InGa$_{3}$S$_{4}$ [P3m1] was studied in SevenNet-l3i5+D3(BJ) (machine-learned potential), where its B$_{0}$ equals 33 GPa. Within MACE-MPA-0 (machine-learned potential), Rh$_{2}$CoPtAl$_{4}$ [P4/mmm] is found to have a B$_{0}$ of 199 GPa. Within MACE-MPA-0 (machine-learned potential), MnFe$_{2}$Ni$_{5}$ [C222] is found to have a B$_{0}$ of 170 GPa. calcite-type InBO$_{3}$ [R$\bar{3}$c] was studied in PET-OMat-S (machine-learned potential), where its B$_{0}$ equals 149 GPa. Experiment gives it a bulk modulus of 158 GPa (synchrotron powder XRD in a diamond anvil cell at room temperature). Rb2PdI6 [Fm-3m] was studied in PET-OMat-S (machine-learned potential), where its B$_{0}$ equals 9 GPa. Tl$_{2}$Te$_{5}$ [I4/m] was studied in PET-OMat-S (machine-learned potential), where its B$_{0}$ equals 18 GPa. Within DFT (PBEsol), Sc$_{3}$C$_{2}$Br [P$\bar{3}$m1] is found to have a B$_{0}$ of 107 GPa. Co [Fm-3m] was studied in WC, where its B$_{0}$ equals 239 GPa. Measurements on it find a bulk modulus of 182 GPa (300 K). Within DFT (PBE), PbGe [F$\bar{4}$3m] is found to have a B$_{0}$ of 36 GPa. Within PBE+U, NiO [R$\bar{3}$m] is found to have a B$_{0}$ of 191 GPa. In experiments on it, the bulk modulus is 203 GPa (powder, synchrotron x-ray diffraction to 8 GPa). Ga2AsSb [P3m1] (on the lattice of Al2AsSb) was studied in PET-OMat-S+D3(BJ) (machine-learned potential), where its B$_{0}$ equals 57 GPa. CoVO$_{4}$ [Cmmm] was studied in SevenNet-0 (machine-learned potential), where its B$_{0}$ equals 108 GPa. Within r2SCAN meta-GGA, Cd$_{2}$Ge [Fm$\bar{3}$m] is found to have a B$_{0}$ of 56 GPa. BaSrF$_{4}$ [Fd$\bar{3}$m] was studied in SevenNet-0+D3(BJ) (machine-learned potential), where its B$_{0}$ equals 61 GPa. VCr2MoN4 [Pmm2] was studied in SevenNet-0 (machine-learned potential), where its B$_{0}$ equals 346 GPa. Within revPBE, cubic perovskite AlBiO3 [Pm-3m] is found to have a B$_{0}$ of 179 GPa. ScInN$_{2}$ [P$\bar{3}$m1] was studied in DFT (PBEsol), where its B$_{0}$ equals 196 GPa. Cs$_{2}$SnF$_{6}$ [Fm$\bar{3}$m] was studied in DFT (PBEsol), where its B$_{0}$ equals 20 GPa. Within PET-OMat-S (machine-learned potential), Ga$_{3}$As$_{3}$N$_{8}$ [Pm] is found to have a B$_{0}$ of 90 GPa. cinnabar (HgS) was studied in rev-vdW-DF2, where its B$_{0}$ equals 23 GPa. Experimentally, it has a bulk modulus of 19.4 GPa (α (cinnabar), 298 K). Within PET-OMAD-S (machine-learned potential), SrOs4Sb12 [Im-3] is found to have a B$_{0}$ of 92 GPa. SiSn [R-3m] was studied in GFN1-xTB (tight binding), where its B$_{0}$ equals 69 GPa. Within PET-OMAD-S (machine-learned potential), rock-salt NaF is found to have a B$_{0}$ of 46 GPa. In experiments on NaF (Fm-3m), the bulk modulus is 46.5 GPa (ultrasonic). Within DFT (PBE), bcc Mo is found to have a B$_{0}$ of 266 GPa. Experiment gives Mo (Im-3m) a bulk modulus of 261 GPa (fiber). Within SevenNet-l3i5 (machine-learned potential), Ta$_{2}$WVP$_{4}$ [P3m1] is found to have a B$_{0}$ of 215 GPa. Within DFT (PBEsol), Zn$_{3}$O$_{4}$ [Fd$\bar{3}$m] is found to have a B$_{0}$ of 167 GPa. SnSi$_{11}$ [P$\bar{4}$m2] was studied in DFT (PBEsol), where its B$_{0}$ equals 88 GPa. Within SevenNet-l3i5 (machine-learned potential), NaCl-type YSb is found to have a B$_{0}$ of 61 GPa. Experiment gives YSb (Fm-3m) a bulk modulus of 58 GPa (synchrotron powder X-ray diffraction under pressure). Within PET-OMat-S (machine-learned potential), CoZnO$_{2}$ [P3m1] (remark: not the ground state) is found to have a B$_{0}$ of 132 GPa. Within MACE-MPA-0+D3(BJ) (machine-learned potential), CaZrO3 [R-3] is found to have a B$_{0}$ of 121 GPa. As measured, CaZrO3 (Pnma) has a bulk modulus of 154 GPa (high-pressure diffraction). Al2TeSe [R3m] was studied in PBE+D3(BJ), where its B$_{0}$ equals 28 GPa. wurtzite GaN [P63mc] was studied in GFN1-xTB (tight binding), where its B$_{0}$ equals 98 GPa. Experimentally, it has a bulk modulus of 188 GPa (hexagonal).